Calculated properties

formula	symmetry	case	method	remark	theoretical minimum vertical band gap [eV]	expt.
CdZn3O4	P3m1	(11-20) face, t_film = 8.4 Å	PBE0+D3(BJ)-ATM	-	3.113	CdZn3O4 (alloy, P63mc): band gap = 2.46 eV (film, near-band-edge luminescence)
Sr2PdO3	Immm	(001) face, t_film = 19.1 Å	PBEsol	-	0.431	-
Pb4S3Se	R-3m	(10-10) surface, 6.2 Å film	SCAN	-	0.546	-
hexagonal Y2O2S	P-3m1	(11-20) surface, 5.6 Å film	HSE06@PBE	-	3.302	-
SiGe2N4	P2_1/m	(010) face, t_film = 7.6 Å	HSE06@PBE	-	2.270	-
MgNb2O6	P-42_1m	(100) face, t_film = 4.8 Å	PBEsol	-	3.911	bulk MgNb2O6 (Pbcn): optical gap = 4.2 eV (single crystal, 15 K, optical absorption edge)
WS3	P4/ncc	freestanding sheet, 1-layer	HSE06	-	1.676	-
CuPt-ordered InAlP2	R3m	(11-20) face, t_film = 6.1 Å	HSE06@PBE	-	1.306	Al0.5In0.5P (alloy, F-43m): smallest direct gap = 2.61 eV (film, 6e+17 carriers per cm³, p-type cladding layer in laser structure, photoreflectance)
WMoS4	Pmmn	freestanding sheet, 1-layer	HSE06@PBE	-	2.374	bulk WMoS4 (alloy, P63/mmc): smallest direct gap = 1.92 eV (80 K, reflectance)
InGaSe2	P-3m1	sheet, 3 layers	HSE06@PBE	-	1.512	-
Ga2AlP2As	P3m1	-	HSE06@PBE	-	2.181	-
GeBi2Te4	R-3m	freestanding sheet, 2-layer slab	HSE06	-	1.104	bulk GeBi2Te4 (trigonal, R-3m): band gap = 0.19 eV
MoSSe	Cm	freestanding sheet, 3-layer slab	HSE06@PBE	-	1.855	-
clinoenstatite-type MgGeO3	-	(001) face, t_film = 5.1 Å	HSEsol	doubtful: the cells may differ in a second way, such as a distortion that only some of them made, so their differences needn't come from the stated change	4.462	bulk MgGeO3 (Pbca): optical gap = 5.68 eV (polycrystal, 295 K, diffuse reflectance)
B2NP	R3m	(11-20) surface, 8.7 Å film	HSE06	-	2.018	-
Hg2SeTe	R3m	(11-20) face, t_film = 4.5 Å	HSEsol	-	1.897	-
LaAlO3	I4/mcm	(100) face, t_film = 8.1 Å	LDA	-	3.675	bulk LaAlO3 (R-3c): band gap = 5.6 eV (single crystal, optical measurement)
Si	-	(111) face, H-terminated 9.4 Å slab	PBEsol	-	1.749	bulk Si (diamond, Fd-3m): smallest direct gap = 3.4 eV (approximate)
orthorhombic GeS	Pnma	freestanding sheet, 1-layer	PBE0@PBE	-	3.145	bulk GeS (Pnma): smallest direct gap = 1.59 eV (single crystal, 295 K, photoreflectance)
KF	-	(001) film, about 14 Å thick	PBE	-	5.174	-
hexagonal-diamond Ge	-	(0001) face, H-terminated 16.5 Å slab	HSE03	-	0.535	-
t-BaSnF4	-	freestanding sheet, 2-layer slab	HSE06@PBE	-	4.346	-
B1 PbS	-	(110) face, t_film = 18.8 Å	HSE06	-	0.561	bulk PbS (rocksalt, Fm-3m): smallest direct gap = 0.41 eV (300 K)
CdZnCl4	C2/m	freestanding sheet, 1-layer	RPBE+D3	-	4.269	-